Computed values

Hf1 S1 Se1, isolated sheet, +3.2% uniaxial strain along the shortest lattice vector by GGA-PBE (remark: doubtful) => mean electron mass 0.40 m_e
Zr3GeO8 (space group Pmmm), +3% uniaxial strain along [010] by LAK => hole mass (harmonic mean over directions) 2.250 m_e, energy relative to the unstrained cell 11.24 meV/atom, uniaxial stress, positive in tension 9.827 GPa
cubic perovskite CsHgCl₃, uniaxial [110] strain of +1.5%, laterally clamped by MACE-MPA-0 (machine-learned potential) => lowest optical phonon at the zone centre (negative if imaginary) 32.59 cm⁻¹
Cl1 H1 O1 Zr1 (space group Pmm2, orthorhombic) by MS2 => density of states within about 0.2 eV of the Fermi level 0.481 states/eV per atom, mean Fermi velocity 2.347 10⁵ m/s
Mo2 Se7 Te1 W2 (space group P3m1, trigonal), (0001) in-plane biaxial strain of -4.5% by PBE+D3(BJ) => strain normal to the (0001) plane 1.922 %
TiSn3S4Te4 (space group C2/m) by GGA-PBEsol => energy of formation -0.4 eV/atom
F12 Hg1 Pt2 Zn1 (space group P1̄, triclinic) by GGA-PBE (remark: doubtful) => mean electron mass 2.62 m_e
ordered W₀.₅Mo₀.₅N (space group P3m1, trigonal) by GGA-PBE => density of states within about 0.2 eV of the Fermi level 0.348 states/eV per atom
Na1 Nb1 Se2 (space group P6₃/mmc, hexagonal) by GGA-PBE => shear modulus (Hill average) 39.17 GPa, Young's modulus (Hill average) 97.21 GPa, elastic constant C11 126.7 GPa, elastic constant C12 37.49 GPa, elastic constant C13 32.13 GPa
LuGdIn2 (space group Fm-3m) by MACE-MPA-0 (machine-learned potential) => energy of formation -0.4 eV/atom
Cr1 F7 K2 Zn1 (space group Imma, orthorhombic) by PBE+U => net moment 0.3 μB/atom
Si11 Sn1 (space group Cm, monoclinic), uniaxial strain ∥ [001]: -2.25% by PBE0@PBE => theoretical band gap 1.5 eV
ordered Si₀.₅Sn₀.₅ (space group Pmm2, orthorhombic) by PET-MAD-S 1.6 (machine-learned potential) => lowest optical phonon at the zone centre (negative if imaginary) 49.69 cm⁻¹
Rb2CoZnF6 (space group P4/mmm) by PBE+U => volume 15 Å³/atom
ordered In₀.₃₇₅Ga₀.₆₂₅Se, isolated sheet, under an in-plane biaxial strain of -1% by HSE06@PBE (remark: doubtful) => electron affinity 3.3 eV
C1 Si1 (space group P6₃/mmc, hexagonal) by rev-vdW-DF2 => volume 15 Å³/atom; vs observed: C1 Si1 (R3m): volume 10.33 Å³/atom (diffraction)
CuZr (space group Cmcm) by GGA-PBEsol => density 7.599 g/cm³, mean distance to the nearest neighbour 2.615 Å, lattice constant a 3.191 Å, lattice constant b 10.39 Å, lattice constant c 4.080 Å, shortest distance from Cu to another atom 2.506 Å; vs observed: CuZr (amorphous): density 7.3 g/cm³ (metallic glass)
TiO₂-II, uniaxial strain ∥ [001]: -0.8% by Buckingham (force field) => energy relative to the unstrained cell 0.547 meV/atom, uniaxial stress, positive in tension -2.190 GPa
O5 Sb1 Ta1 (space group I4mm, tetragonal) by PBEsol+U => mean electron mass 0.84 m_e
BaSrRu2O6 (space group Imm2) by LAK => net moment 0.4 μB/atom
Ba2 O6 Sn1 Ti1 (space group Pmm2, orthorhombic) by MACE-MPA-0 (machine-learned potential) => volume 14 Å³/atom
C1 Nb1 S1 Sc1 (space group R3m, rhombohedral), uniaxial strain ∥ [0001]: -1.6% by r²SCAN => theoretical band gap 0.0 eV
Sr2AlNbO6 (space group P4/mmm), -2% biaxial strain in the (100) plane by LDA (remark: doubtful) => hole mass (harmonic mean over directions) 1.206 m_e
Co1 Rh1 (space group R3̄m, rhombohedral), uniaxial strain ∥ [0001]: +1.6% by r²SCAN => theoretical band gap 0.0 eV